DFT results

| crystal | symmetry | case | measured | theory | remark | result |
|---|---|---|---|---|---|---|
| MnFeAs | P4/nmm | +0.5% biaxial strain in the (001) plane | unstrained MnFeAs (P4/nmm): volume = 14.00 Å³/atom (diffraction) | PET-OMat-S (machine-learned potential) | - | V/N 13.7 A^3/atom |
| monoclinic ordered PbS0.875Se0.125 | P2/m | - | - | hybrid DFT (HSE06) | - | calculated band-gap energy 0.89 eV |
| B20 CoSi | - | - | highest zone-centre phonon = 423.4 cm⁻¹ (B20 cubic, single crystal, 40 K, inelastic neutron scattering) | DFT (PBEsol) | without LO-TO splitting | top zone-centre optical mode 451 cm-1 |
| ScN | P63/mmc | +1.5% biaxial strain in the (0001) plane, other dimensions held | - | DFT (LDA) | doubtful: the gap is so narrow that the bands may be inverted | mh* (harmonic average over directions) 0.339 m0 |
| L12 FePt3 | Pm-3m | - | volume = 14.42 Å³/atom (diffraction) | DFT (PBEsol) | not the ground state | V/N 14.3 A^3/atom |
| Li4OI2 | - | sheet, +1.5% biaxial strain in its plane | - | hybrid DFT (HSE06) | - | CBM depth below vacuum 1.31 eV |
| rhombohedral FeW3 | R-3m | - | - | DFT (r2SCAN) | - | V/N 14.9 A^3/atom |
| tetragonal Cu2PdTi | P4/mmm | - | - | DFT (LDA) | doubtful: it includes the strain energy of another functional's geometry | E_f -0.09 eV atom⁻¹ |
| trigonal ordered Ga0.5In0.5N | P3m1 | - | Ga0.5In0.5N (alloy, wurtzite, P63mc): band gap = 1.75 eV (film, 295 K, optical absorption) | hybrid DFT (HSE06) | - | calculated band-gap energy 1.56 eV |
| C3Si2 | R3m | - | - | DFT (PBEsol) | - | density 3.160 g/cc; nearest-neighbor distance averaged over all atoms 1.732 angstrom; a 2.991 angstrom; lattice parameter c 37.53 angstrom; mean C-site bond distance (CN = 4) 1.796 angstrom |
| AlB7N8 | Fmm2 | - | - | DFT (LDA) | - | calculated direct gap Eg,dir 3.566 eV |
| monoclinic Ag3Cu5O4 | Cm | under biaxial strain of +3% in the (001) plane | - | vdW-DF-cx | doubtful: the gap is so narrow that the bands may be inverted | mh* (harmonic average over directions) 1.048 m0 |